DFT results

Crystal; Symmetry; System; Functional; Calculated band gap [eV]; measured
CH2B3N3; Pmm2; -; HSE06; 5.7; -
VW3; Fm-3m; -; r²SCAN; 0.0; -
Sc5MgB4N4; R-3m; -; r²SCAN; 0.0; -
aluminum hafnium titanium oxide Al2HfTi2O9; R-3c; -; DD-RSH-CAM with spin-orbit coupling; 6.2; -
intermetallic Cu9Zn5; R-3m; -; r²SCAN; 0.0; -
Cs2TiMo3O12; C2; -; DD-r2SCANH with spin-orbit coupling; 6.5; -
B22P3SeS3; P-3m1; -; HSE06; 3.8; -
Ba4Pt3Si16P4; R3c; spin-paired calculation; r2SCAN+rVV10; 0.2; -
Sr(NO3)2; Pa-3; -; HSE06; 6.0; -
barium diselenide (BaSe2); C222_1; -; HSE06; 1.6; -
WMoTe4; Pmma; -; HSE06; 1.3; -
Li2NbVS4; Pmma; -; HSE06; 1.2; -
BAsO3; Pna21; -; G0W0 with spin-orbit coupling; 8.0; -
Be2Nb2O7; P-1; -; HSE06; 4.2; -
ordered Hg0.5Cd0.5S; I-42d; -; HSE06; 1.2; -
BiGeSbO5; Cc; -; r2SCAN+rVV10; 3.1; -
GaGeSe; R-3m; -; r2SCAN+D4; 0.6; -
Cs4Ba3Bi(CO3)4SeF3; P-6m2; -; HSE06; 1.6; -
potassium molybdenum oxide KMo4O6; P4/mbm; -; r²SCAN; 0.0; -
intermetallic Gd2MnAl3; R-3m; -; r²SCAN; 0.0; -
antifluorite lithium telluride; -; -; HSE06; 3.2; -
yttrium silicide Y4Si3; I-43d; -; HSE06; 0.0; -
sodium bismuth tungstate (NaBiW2O8); P-1; -; HSE06; 4.6; NaBiW2O8 (alloy, I41/a): band gap = 3.5 eV (300 K, optical transmission)
ordered FeSe1.5S0.5; Pc; -; HSE06; 1.7; -